Formula; Space group; System; Theory; Result; measured
zinc aluminum selenide; I4122; -; r2SCAN; "shear modulus G 12 GPa; modulus of elasticity 30 GPa"; -
SiBCP; R3m; -; r2SCAN; "shear modulus G 175 GPa; modulus of elasticity 401 GPa"; -
HfNb2MoS2; P4mm; -; MS2; "shear modulus G 59 GPa; modulus of elasticity 140 GPa"; -
AgIn4As3; P-3m1; -; r²SCAN+rVV10; "shear modulus G 11 GPa; modulus of elasticity 30 GPa"; -
lithium iron(III) oxide; Pmmn; -; r²SCAN+U; "shear modulus G 85 GPa; modulus of elasticity 210 GPa"; -
La4NiTi2N7; Immm; -; r2SCAN; "shear modulus G 66 GPa; modulus of elasticity 172 GPa"; -
Th2PaGa2P2; R-3m; -; r2SCAN; "shear modulus G 66 GPa; modulus of elasticity 165 GPa"; -
Fe3Si4O12; P-1; -; r²SCAN+U+rVV10; "shear modulus G 35.7 GPa; modulus of elasticity 92.2 GPa"; -
Hg3O2(BF4)I2; P21/c; -; r²SCAN+rVV10; "shear modulus G 6 GPa; modulus of elasticity 17 GPa"; -
Cd6BeCoCr16S32; R3m; -; r2SCAN; "shear modulus G 38 GPa; modulus of elasticity 99 GPa"; -
FeNi3Ge4; R3; -; r2SCAN; "shear modulus G 59 GPa; modulus of elasticity 154 GPa"; -
Mg3B6C8; C2/c; -; r2SCAN; "shear modulus G 113 GPa; modulus of elasticity 272 GPa"; -
KNaBaMgI6; Cc; -; r2SCAN; "shear modulus G 4 GPa; modulus of elasticity 11 GPa"; -
TiMn2; Fd-3m; non-spin-polarized; r2SCAN; "shear modulus G 31.5 GPa; modulus of elasticity 90.4 GPa"; TiMn2 (P63/mmc): Young's modulus 217 GPa (micro-indentation at room temperature)
Sr2Hf3S8; C2/m; -; r²SCAN+rVV10; "shear modulus G 21 GPa; modulus of elasticity 56 GPa"; -
Mn3AlB4; Pmmm; -; r2SCAN; "shear modulus G 143 GPa; modulus of elasticity 326 GPa"; -
ZnWN2; R3m; -; r2SCAN; "shear modulus G 125 GPa; modulus of elasticity 326 GPa"; -
TiMnRuAl; F-43m; -; r²SCAN+rVV10; "shear modulus G 43 GPa; modulus of elasticity 119 GPa"; -
Mn4Fe6O15; C2/c; -; r²SCAN+U; "shear modulus G 82 GPa; modulus of elasticity 217 GPa"; -
Ti5Co2ZnC5; P4/mmm; -; PBEsol; "shear modulus G 145 GPa; modulus of elasticity 358 GPa"; -
Mg4Ni2GeO8; I4/mmm; -; r2SCAN; "shear modulus G 109.5 GPa; modulus of elasticity 269 GPa"; -
GaBi; Pnnm; -; r²SCAN+rVV10; "shear modulus G 20 GPa; modulus of elasticity 50 GPa"; -
NiTeO3; Pnma; -; r²SCAN+U; "shear modulus G 66 GPa; modulus of elasticity 166 GPa"; -
W3MnCo4B4; Pm; -; r2SCAN; "shear modulus G 190 GPa; modulus of elasticity 471 GPa"; -
CaNi4O6; Cmcm; -; r²SCAN+U; "shear modulus G 65 GPa; modulus of elasticity 172 GPa"; -
zinc-blende HgSe; F-43m; -; r²SCAN+rVV10; "shear modulus G 13 GPa; modulus of elasticity 35 GPa"; shear modulus 14.8 GPa (isotropic average of measured elastic constants)
AcTiO3; Pm-3m; -; r2SCAN; "shear modulus G 78 GPa; modulus of elasticity 205 GPa"; -
BiPtRhIrO6; C2; -; r2SCAN; "shear modulus G 46 GPa; modulus of elasticity 123 GPa"; -
Li2BeO2; Ibam; -; r2SCAN; "shear modulus G 78 GPa; modulus of elasticity 191 GPa"; -
VNi6Al; Fm-3m; -; r2SCAN; "shear modulus G 112 GPa; modulus of elasticity 287 GPa"; -
Cu4PtO5; P42/m; -; r²SCAN+U+rVV10; shear modulus G 36 GPa; -
Li2C2O4·6H2O; P-1; -; r²SCAN+rVV10; "shear modulus G 11 GPa; modulus of elasticity 28.7 GPa"; -